{"compound": "GaTaO4 (gallium tantalate)", "space_group": "#65", "system": "uniaxial [010] strain of +3%", "method": "MS2", "calculated minimum direct band gap [eV]": 2.295}
{"compound": "CsPbO6I", "space_group": "P312", "system": "at 10 GPa", "method": "SCAN+rVV10", "calculated minimum direct band gap [eV]": 2.216}
{"compound": "InGa2Al3As6", "space_group": "P3m1", "method": "HSE06", "remark": "doubtful: the cell isn't fully relaxed", "calculated minimum direct band gap [eV]": 1.422}
{"compound": "Zn5MgS3Te3", "space_group": "#156", "method": "PBEsol", "remark": "doubtful: the gap is so narrow that the bands may be crossed or inverted", "calculated minimum direct band gap [eV]": 0.116}
{"compound": "B4N3P", "space_group": "#8", "system": "-1.5% (001) biaxial strain", "method": "vdW-DF-C09", "calculated minimum direct band gap [eV]": 0.934}
{"compound": "In2PAs", "space_group": "#166", "method": "HSE06", "calculated minimum direct band gap [eV]": 0.898}
{"compound": "Ga4AlPAs4", "space_group": "R3m", "method": "HSEsol", "calculated minimum direct band gap [eV]": 1.487}
{"compound": "NiScAs", "space_group": "#216", "method": "M06-HF", "calculated minimum direct band gap [eV]": 4.943}
{"compound": "WMgS4", "space_group": "#13", "system": "-1.5% (100) biaxial strain", "method": "PBE0", "calculated minimum direct band gap [eV]": 1.269}
{"compound": "AlSiP", "space_group": "#156", "method": "RS-DDH", "calculated minimum direct band gap [eV]": 2.535}
{"compound": "SiGe", "space_group": "#51", "system": "at a pressure of 2 GPa", "method": "N12-SX", "calculated minimum direct band gap [eV]": 1.264}
{"compound": "B3As2Sb", "space_group": "#156", "system": "(10-10) plane strained biaxially by -2.25%, remaining dimensions unchanged", "method": "r2SCAN", "calculated minimum direct band gap [eV]": 1.683}
{"compound": "InGa2BP4", "space_group": "R3m", "system": "-0.5% biaxial strain in the (0001) plane", "method": "evGW0@r²SCAN", "calculated minimum direct band gap [eV]": 0.989}
{"compound": "CdMg3O4", "space_group": "#25", "system": "same cell size and shape as Mg3ZnO4", "method": "HSE06", "calculated minimum direct band gap [eV]": 4.091}
{"compound": "BeCs4As2", "space_group": "#166", "method": "DD-RSH-CAM", "calculated minimum direct band gap [eV]": 2.385}
{"compound": "RuTe2 (ruthenium ditelluride)", "space_group": "#205", "system": "at a pressure of 1 GPa", "method": "PBEsol", "remark": "doubtful: the gap is so narrow that the bands may be crossed or inverted", "calculated minimum direct band gap [eV]": 0.377}
{"compound": "Ga3AlPN3", "space_group": "Pm", "system": "+1.6% uniaxial strain along [100], other dimensions held", "method": "r²SCAN+D3(BJ)", "remark": "doubtful: the gap is so narrow that the bands may be crossed or inverted", "calculated minimum direct band gap [eV]": 0.135}
{"compound": "Zr3N4 (zirconium(IV) nitride)", "space_group": "#166", "method": "HSE06", "calculated minimum direct band gap [eV]": 2.067, "measured": "Zr3N4 (cubic (c-Zr3N4), I-43d): band gap 1.6 eV"}
{"compound": "Zn2MgSSe2", "space_group": "#119", "system": "+2% (100) biaxial strain", "method": "HSE06", "calculated minimum direct band gap [eV]": 2.798}
{"compound": "ZnMgTe2", "space_group": "#115", "system": "+1.5% (100) biaxial strain", "method": "HSE06", "calculated minimum direct band gap [eV]": 2.318}
{"compound": "KAgTe", "space_group": "P-6m2", "method": "HSE06", "calculated minimum direct band gap [eV]": 1.345}
{"compound": "Ag2MgSiS4", "space_group": "#121", "system": "at a pressure of 1 GPa", "method": "HSE06", "calculated minimum direct band gap [eV]": 2.813}
{"compound": "SnSi2", "space_group": "#141", "system": "-1.5% (001) biaxial strain", "method": "r²SCANh", "remark": "doubtful", "calculated minimum direct band gap [eV]": 0.748}
{"compound": "Zr3Pd4As4", "space_group": "I-42m", "method": "PBEsol", "calculated minimum direct band gap [eV]": 0.874}
{"compound": "Ag2CaSiSTe3", "space_group": "#8", "method": "DD-PBE0", "calculated minimum direct band gap [eV]": 2.104}
{"compound": "triclinic CaGe2O5", "system": "-1% (100) biaxial strain", "method": "r2SCAN", "calculated minimum direct band gap [eV]": 3.659}
{"compound": "tetragonal germania", "system": "[001], [110] shear strain component = +2.25%", "method": "HSE06", "remark": "doubtful: two programs disagree under PBEsol", "calculated minimum direct band gap [eV]": 3.816, "measured": "unstrained GeO2 (rutile, P42/mnm): band gap 4.68 eV (10 K, optical absorption)"}
{"compound": "B4AlN2As3", "space_group": "#160", "method": "HSE06", "remark": "doubtful", "calculated minimum direct band gap [eV]": 0.408}
{"compound": "Hf2CaSrN4", "space_group": "#99", "system": "(001) plane strained biaxially by +1.6%, remaining dimensions unchanged", "method": "LC-ωPBE", "calculated minimum direct band gap [eV]": 7.676}
{"compound": "β-cristobalite silica", "space_group": "#122", "system": "+1.6% (001) biaxial strain", "method": "r²SCANh", "calculated minimum direct band gap [eV]": 7.331, "strain energy [meV per atom]": 0.365, "direction-averaged in-plane stress σip (positive for tension) [GPa]": 0.604, "measured": "unstrained SiO2 (P42/mnm): optical gap 8.75 eV (single crystal, 290 K, optical absorption threshold)"}
{"compound": "Ba4OSe3", "space_group": "#166", "method": "r2SCAN", "calculated minimum direct band gap [eV]": 2.461}
{"compound": "Al2RuHf", "space_group": "#216", "method": "HSE06", "calculated minimum direct band gap [eV]": 0.530}